DFT results

Calculations on NbTeBr3 (P2/c) with HSE06+D3(BJ) yield a computed widest gap near the Fermi level of 1.582 eV and a computed gap between filled and empty levels of 1.582 eV.
With MVS, we obtain for MgPSe3 (No. 148) (remark: doubtful: differences from other cells or methods may come from unequal k-meshes, smearings or other settings) a hole mass (harmonic mean over directions) of 0.865 m_e.
With DFT (PBEsol), we obtain for Ag3AuY2 (110) (No. 99) (7.8-Å-thick slab) a work function of 3.68 eV.
Calculations on a neutral vacancy on the Al sublattice (VAl) (site 1 of 4) in Al4In2P5Sb (No. 156) (supercell size: 36 atoms, reference: pure elements) with SCAN+rVV10 (remark: doubtful: it includes the strain energy of another functional's geometry) yield a formation energy of 2.10 eV.
With r2SCAN meta-GGA, we obtain for the (010) surface of Fe2P2O7 (C2/m) (8.0 Å film) a surface energy of 0.46 J/m².
Calculations on Al2Ga3Sb5 (100) (No. 5) (4.8-Å-thick slab) with SOGGA yield an ionization potential of 4.39 eV.
Calculations on a substitutional S impurity at the Te site (STe) in InCuSiTe4 (No. 82) (sublattice concentration 1/20) with r²SCAN+SOC (remark: doubtful: it includes the strain energy of another functional's geometry) yield a substitution energy of -0.60 eV.
With r2SCAN meta-GGA, we obtain for Hf8Zr3TiN4 (C2/m) a mean distance from Ti to its 2 nearest neighbours of 2.139 Å and a mean distance from Zr to its 2 nearest neighbours of 2.274 Å.
Calculations on FeNb2 (100) (No. 139) (6.2-Å-thick slab) with DFT (PBEsol) yield a work function of 4.07 eV.
With DFT (PBEsol), we obtain for a substitutional Bi impurity at the Te site (BiTe) in a sheet of Te2SeO7 (sublattice concentration 1/8) (remark: doubtful: the moment doesn't fit the electron count, so bands are partly filled on this k-mesh) a net spin moment of the cell of 0.553 μB and a largest spin moment on one atom of 0.034 μB.
With v2-sregTM, we obtain for Al2GaPAs2 (No. 71) a computed band gap of 0.00 eV.
With r2SCAN meta-GGA, we obtain for CdBe4Te5 (No. 119) a hole mass (harmonic mean over directions) of 0.343 m_e.
With DFT (PBEsol), we obtain for a (10-10) film of SmCd2 (about 9 Å thick) a work function of 4.10 eV.
With B1WC, we obtain for α-quartz SiO2 (P3221) a computed widest gap near the Fermi level of 7.557 eV and a computed gap between filled and empty levels of 7.557 eV. Measurements on SiO2 (P3221) find a band gap of 9.0 eV (quartz, approximate).
With HISS, we obtain for RuAsSe (001) (No. 14) (5.7-Å-thick slab) (remark: doubtful: it includes the strain energy of another functional's geometry) a surface energy of 0.95 J/m².
Calculations on Hf2Zr2Ta3NbSn4 (C2) with r2SCAN meta-GGA yield a formation energy of -0.36 eV per atom.
With HSE03, we obtain for NaCl-type SnSe (110) (8.4-Å-thick slab) an ionization potential of 4.70 eV. Measurements on SnSe (orthorhombic (GeS-type, Pnma)) find an ionisation energy of 4.92 eV ((100) face, XPS secondary cut-off).
With HSE06 hybrid DFT, we obtain for a substitutional Sb impurity at the Sn site (SbSn) (9-fold site) in Sn4Ni2Ca3 (No. 12) (sublattice concentration 1/16) a substitution energy of -0.45 eV.
With r2SCAN meta-GGA, we obtain for a neutral vacancy on the Mn sublattice (VMn) (site 2 of 2) in TaFeMn2O6 (No. 146) (supercell of 40 atoms) a net spin moment of the cell of 23 μB and a largest spin moment on one atom of 4.278 μB.
With HSE06 hybrid DFT, we obtain for Al2AuZr (No. 63) (remark: doubtful: it includes the strain energy of another functional's geometry) a formation energy of -0.58 eV per atom.
With DFT (PBEsol), we obtain for a neutral vacancy on the Sb sublattice (VSb) (site 1 of 7) in Ga7InPSb7 (No. 8) (supercell of 32 atoms) (remark: doubtful: it relaxed to a cell whose proportions differ from the given one's by over 8%) a computed gap between filled and empty levels of 0.000 eV.
Calculations on a substitutional As impurity at the S site (AsS) (2-fold site) in NaBS2 (No. 167) (sublattice concentration 1/24) with HSE06 hybrid DFT yield a computed widest gap near the Fermi level of 2.072 eV, a computed gap between filled and empty levels of 1.367 eV, a net spin moment of the cell of 1 μB and a largest spin moment on one atom of 0.237 μB.
With MACE-MPA-0 (machine-learned potential), we obtain for Cu3Au5 (No. 123) (remark: without LO-TO splitting) a highest zone-center phonon frequency of 183 cm⁻¹.
With r²SCAN+D3(BJ), we obtain for a neutral Cu interstitial (Cu_i) in AsNbO4 (No. 2) (supercell size: 36 atoms, reference: pure elements) a formation energy of 1.86 eV.